Q: What does LDA give for Si substituting for Al (site 1 of 3) in ZnAl6 (R-3m) (1 in 24) (remark: doubtful: it includes the strain energy of another functional's geometry)?
A: The substitutional energy is 0.5 eV.

Task: estimate the mBJ result for KLiNb<sub>2</sub>O<sub>6</sub> (R3).
Answer: calculated bandgap 3.4 eV

Task: estimate the GGA-PBEsol result for KH<sub>2</sub>OCl<sub>3</sub> (Pc) (remark: doubtful).
Answer: harmonic average of the effective mass of holes over crystal directions 6.957 mₑ

Q: What does HSE give for a substitutional Sb impurity at the S site (next to 3 Cr) in WCrS<sub>2</sub>Se<sub>2</sub> (P3m1) (-2% (0001) epitaxial strain, dopant fraction 1/8) (remark: doubtful)?
A: The total magnetic moment per cell is 0.974 μ_B and the highest spin moment of any atom is 2.549 μ_B.

Task: estimate the GGA-PBE result for TiMoCS (P-6m2).
Answer: minimum optical phonon frequency ω<sub>min</sub> at the Γ point (imaginary modes negative) 84.59 1/cm

Q: What does GGA-PBE give for FeNiB<sub>2</sub> (Pmn2<sub>1</sub>)?
A: The a-axis lattice constant is 3.069 Å, the b lattice parameter is 5.225 Å, the lattice parameter c is 3.967 Å, the density ρ is 7.107 g/cm^3, the mean distance to the closest neighbouring atom is 1.969 Å and the min. internuclear distance is 1.843 Å.

Q: What does GGA-PBE give for the (110) surface of zinc-blende ScN (F-43m) (6.8 Å film) (remark: doubtful: it includes the strain energy of another functional's geometry)?
A: The specific surface energy is 1.5 J/m^2.

Q: What does GGA-PBEsol give for the (001) face of galena (PbS) (film 14.8 angstroms in thickness)?
A: The E<sub>vac</sub> − E<sub>VBM</sub> is 4.3 eV.
When PbS (Fm-3m) is measured, the ionisation energy is 5 eV (photoemission threshold).

Task: estimate the r²SCAN result for a substitutional Zn impurity at the Ga site (site 2 of 2) in MgGa<sub>2</sub>GeN<sub>4</sub> (I-4) (1 in every 10 substituted).
Answer: calculated largest eigenvalue gap in the neighborhood of the Fermi level 2.187 eV and calculated highest occupied to lowest unoccupied eigenvalue gap 0.000 eV

Q: What does PBE+D4 give for InGaAlAs<sub>3</sub>(11-20) surface (P3m1) (film 8.2 angstroms in thickness)?
A: The E<sub>vac</sub> − E<sub>VBM</sub> is 5.1 eV.

Q: What does revPBE give for the (100) surface of YSc4N5 (C2/m) (18.8 Å film)?
A: The E<sub>vac</sub> − E<sub>CBM</sub> is 3.0 eV.

Task: estimate the LAK result for Mg<sub>2</sub>Ge<sub>2</sub>As<sub>3</sub>P (C2).
Answer: CBM effective mass 0.14 mₑ

Task: estimate the r²SCAN result for HfZrS4 (Pc) (remark: doubtful).
Answer: CBM effective mass 0.86 mₑ

Task: estimate the GGA-PBEsol result for a neutral Si monovacancy (site 7 of 7) in W<sub>2</sub>Mo<sub>2</sub>GeSi<sub>7</sub> (Pm) (24 atoms per supercell, pure elements as reference).
Answer: ΔE<sub>f</sub> 3.2 eV

Task: estimate the GGA-PBE result for SrMgO4 (P21/c).
Answer: CBM effective mass 1.19 mₑ

Task: estimate the GGA-PBE result for a neutral In monovacancy in InGa<sub>2</sub>N<sub>3</sub> (P6<sub>3</sub>mc) (simulation box of 36 atoms).
Answer: total magnetic moment per cell 2.992 μ_B and highest spin moment of any atom 0.261 μ_B

Q: What does PBE+U give for F substituting for O in NaCuO2 (C2/m) (8.33% F)?
A: The total magnetic moment per cell is 1 μ_B and the highest spin moment of any atom is 0.523 μ_B.

Q: What does GGA-PBEsol give for MnP-type FeP (remark: not the ground state)?
A: The a-axis lattice constant is 5.096 Å, the b lattice parameter is 3.007 Å, the lattice parameter c is 5.699 Å, the density ρ is 6.603 g/cm^3, the mean distance to the closest neighbouring atom is 2.202 Å and the min. internuclear distance is 2.202 Å.
When it is measured, a = 5.197, b = 3.099, c = 5.794 Å (orthorhombic MnP-type, 300 K, Pnma setting, diffraction, on the paper's own axes) and the density is 6.07 g/cm³ (orthorhombic).

Q: What does GGA-PBE give for SiGe3C4 (P-43m)?
A: The density ρ is 5.192 g/cm^3, the mean distance to the closest neighbouring atom is 1.941 Å, the a-axis lattice constant is 4.548 Å, the average distance d<sub>avg</sub> from Si to the 4 nearest atoms is 1.912 Å and the average distance d<sub>avg</sub> from Ge to the 4 nearest atoms is 1.989 Å.

Task: estimate the GGA-PBE result for the (110) surface of ZrVMnOs (F-43m) (8.8 Å film) (remark: doubtful).
Answer: work function φ 4.3 eV

Q: What does LDA give for t-ZrO<sub>2</sub>(101) surface (film 11.8 angstroms in thickness)?
A: The E<sub>vac</sub> − E<sub>VBM</sub> is 7.1 eV.

Q: What does GGA-PBEsol give for a substitutional Cd dopant in Au (Im-3m) (1 in every 32 substituted) (remark: doubtful)?
A: The N(E) within ~0.4 eV of E<sub>F</sub> is 0.264 states/eV per atom.

Task: estimate the HSE06@PBE result for As2SSe2 (Cm).
Answer: calculated smallest valence-to-conduction band gap at the same k-point 1.363 eV

Q: What does MACE-MPA-0 (machine-learned potential) give for TaNb<sub>3</sub>As<sub>2</sub>P<sub>2</sub> (Pmm2)?
A: The compression modulus is 201 GPa.